Calculated properties

When CsTl3Sn2Cl12 (P-4m2, No. 115) is calculated with r²SCAN+rVV10, the atomic volume is 27.5 Å³/atom.
As measured, Y2Si2O7 (C2/m) has a volume of 12.92 Å³/atom (280 K, diffraction). When γ-Y2Si2O7 (P21/c) is calculated with DFT (PBEsol), the atomic volume is 12.8 Å³/atom.